Simulation summary

DFT-PBEsol gives Fe5Co6In (space group Immm, orthorhombic) (biaxial ε_∥ = -0.8%, (001) plane) a density of states within about 0.4 eV of the Fermi level of 0.830 states/eV per atom, a spin polarisation near the Fermi level of -58.68 %, a largest spin moment on one atom of 2.789 μB, an energy relative to the unstrained cell of 1.770 meV/atom and a mean in-plane stress, positive in tension of -3.171 GPa.

DFT (LDA) predicts that CoPd7 (space group Fm-3m, cubic) (at the lattice parameters of CoFe7) has a density of states within about 0.2 eV of the Fermi level of 1.464 states/eV per atom, a spin polarisation near the Fermi level of -34.33 % and a largest spin moment on one atom of 1.855 μB.

TASK gives CdAlSbS (space group R3m) an electron effective mass of 0.22 electron masses.

In experiments on Fe0.5Pd0.5 (alloy, Fm-3m), the saturation moment per atom is 1.586 μB. WC predicts that FePd (space group Pm-3m, cubic) (remark: not the ground state) has a magnetic moment of 1.69 μB per atom.

TASK predicts that C8H14O4 (space group P1) (remark: doubtful: the cell may not be fully relaxed) has a computed smallest direct gap of 6.179 eV.

vdW-DF-cx predicts that Hf5MoRu4 (space group P4/mmm) has a formation energy of -0.63 eV per atom.

SevenNet-0 (machine-learned potential) gives Cs2NaAgF6 (space group Fm-3m) (remark: without LO-TO splitting) a highest zone-center phonon of 387 cm⁻¹.

DFT (LDA) predicts that ScCr4C4 (space group I4/m, tetragonal) (pressurized to 4 GPa) has a density of states within about 0.2 eV of the Fermi level of 0.781 states/eV per atom.

DFT-PBEsol predicts that Ta2Mo3C2N3 (space group P3m1, trigonal) has a computed band gap of 0.00 eV.

DFT (LDA) gives PtMoO4 (space group P21212) a computed band gap of 0.00 eV.

PET-OMat-S (machine-learned potential) gives Ti3NbMn4 (space group Pmmm) (remark: without LO-TO splitting) a highest zone-center phonon of 284 cm⁻¹.

LAK gives Al6AsN5 (space group P31m, trigonal) an electron effective mass of 0.31 electron masses.